KAgC2N2 in R-3m, -3% uniaxial strain along [1-100] | PET-OMAD-S (machine-learned potential) | V/N 23.1 Å³ per atom [experiment: unstrained KAgC2N2 (P-31c): volume 23.02 Å³/atom (diffraction)]
C9H7P3 in P-1, +2% biaxial strain in the (001) plane | rVV10 | V/N 13.2 Å³ per atom